First-principles data

- wolframite InNbO4, +1% biaxial strain in the (001) plane: r²SCAN mean atomic volume 12.3 Å3/atom [observed: unstrained InNbO4 (P2/c): volume = 11.96 Å³/atom (diffraction)]
- BaSrZr2O6 in Imm2, +2% uniaxial strain along [100]: PET-MAD-S 1.6 (machine-learned potential) mean atomic volume 14.5 Å3/atom
- In in I4/mmm, +3% uniaxial strain along [001], other dimensions held: HSE density of electronic states g(E) within roughly 0.2 eV on either side of the Fermi level 0.380 states/eV per atom, Fermi-surface average of vF 17.56 10⁵ m/s
- Ag1 Br6 Mn1 Sn1 Tl1 in R3: MS2 calculated electronic band gap 2.17 eV
- Br3 Rb1 Yb1 in Pm-3m: r²SCAN (remark: 4f levels left out) modulus of rigidity (Hill average) 13.78 GPa, E_Hill 35.04 GPa, C11 59.21 GPa, C12 8.81 GPa, C44 8.97 GPa
- Br8 Hf1 Sn2 in C2/m: vdW-DF2 calculated electronic band gap 2.27 eV
- Ir1 Nb5 in Cmmm: MACE-MPA-0 (machine-learned potential) (remark: without LO-TO splitting) highest optical phonon frequency at Γ 235 1/cm
- Pb3 Se1 Te2 in P-3m1: r²SCAN calculated electronic band gap 0.94 eV
- K3AlF6 in I4/mmm: HSE conduction-band effective mass 0.59 m₀
- Ag1 Au1 In2 in P3m1, at 4 GPa: r²SCAN density of electronic states g(E) within roughly 0.2 eV on either side of the Fermi level 0.315 states/eV per atom
- Ni3 Sn4 in C2/m: r²SCAN density of electronic states g(E) within roughly 0.2 eV on either side of the Fermi level 0.397 states/eV per atom
- Cu4 Ga3 Sn3 in P3m1: r²SCAN ΔEf -0.01 eV per atom
- Cu5PO4Te in P4/nmm: HSEsol+SOC calculated minimum direct energy gap 1.956 eV, harmonic average of the effective mass of holes over crystal directions 0.617 m₀
- Hf4Ru5Ga in P4/mmm: MACE-MPA-0 (machine-learned potential) C44 83.69 GPa, νH 0.289, aggregate compressional wave velocity VP 5.045 km s⁻¹, transverse elastic wave velocity in the polycrystal 2.747 km s⁻¹, Debye temperature from elastic constants 359.1 K
- Ni2CuIn5 in Imm2, at 8 GPa: r²SCAN mean atomic volume 17.8 Å3/atom
- CdCr2GeO6 in R3: HSE calculated electronic band gap 3.97 eV